First-principles data

With SevenNet-0 (machine-learned potential), we obtain for CaAgGaSb2 (space group P3m1) a formation energy from the elements of -0.40 eV atom⁻¹. Calculations on Pt3Zn3AlSn (space group Amm2) (at 12 GPa) with PBE yield an average volume per atom of 14.8 Å³/atom. Calculations on SrPtZn (space group No. 46) with SevenNet-l3i5 (machine-learned potential) yield a formation energy from the elements of -0.59 eV atom⁻¹. With PBE, we obtain for Cs₄BiTaCl₁₂ (space group No. 166) an average volume per atom of 37.0 Å³/atom. With PBEsol, we obtain for CrCuTe₂ (space group No. 123) a volumetric mass density of 7.355 g/cc, an average nearest-neighbor distance ⟨d_NN⟩ of 2.754 Å, a lattice parameter a of 3.898 Å, a c-axis lattice parameter of 5.509 Å and an average of the 6 shortest interatomic distances from the Cr site of 2.756 Å. Calculations on ZrSnO₄ (space group No. 65) with PBE yield an average volume per atom of 12.8 Å³/atom. With PBE, we obtain for RuPb₂TaO₆ (space group No. 225) (ε_biax = -3% in the (111) plane) a net magnetization of 0.10 μ_B/atom. Calculations on In₂GaAlO₆ (space group No. 187) (+3% (11-20) biaxial strain, out-of-plane dimension fixed) with PBE yield an average nearest-neighbor distance ⟨d_NN⟩ of 2.026 Å, a distance from indium to the closest atom in its first coordination shell of 2.238 Å and a d_max from In to its first coordination shell of 2.271 Å. Calculations on Cs2NaCoF6 (space group Fm-3m) (-1.5% uniaxial strain along [111]) with PET-OMat-S (machine-learned potential) yield an average volume per atom of 16.7 Å³/atom. Calculations on LiYZr₂O₆ (space group No. 38) with PBE yield an average volume per atom of 14.2 Å³/atom. With r2SCAN, we obtain for Cs₃Bi (space group No. 225) a volumetric mass density of 4.899 g/cc, an average nearest-neighbor distance ⟨d_NN⟩ of 4.059 Å, a lattice parameter a of 9.375 Å and an average of the 8 shortest interatomic distances from the Cs site of 4.059 Å. In experiments on it, the density is 4.92 g/cm³ (β) and a = 9.31 Å (powder, X-ray diffraction). With PW91, we obtain for a sheet of SnSeTe a mean density of states in a window of roughly ±0.2 eV centred on E_F of 0.720 states/eV per atom. Calculations on Zr₃Si₃N₈ (space group No. 5) (under 4 GPa) with r2SCAN yield a lattice parameter a of 9.234 Å, a unit cell dimension b of 7.337 Å, a c-axis lattice parameter of 6.643 Å, a volumetric mass density of 4.790 g/cc, an average nearest-neighbor distance ⟨d_NN⟩ of 1.791 Å and a distance from nitrogen to the closest atom in its first coordination shell of 1.693 Å. Calculations on V2SnGe (space group Pmmm) (at 8 GPa) with PET-OMat-S (machine-learned potential) yield an average volume per atom of 15.4 Å³/atom. Calculations on BaPb2Sn3O9 (space group P4/mmm) (+4.5% uniaxial strain along [110]) with PBEsol yield an energy relative to the unstrained structure of 17.61 meV per atom and a uniaxial stress σ (positive in tension) of 9.298 GPa. Calculations on SnTiO₂Se (space group No. 25) with PBEsol (remark: doubtful: it includes the strain energy of another functional's geometry) yield a formation energy from the elements of -1.66 eV atom⁻¹.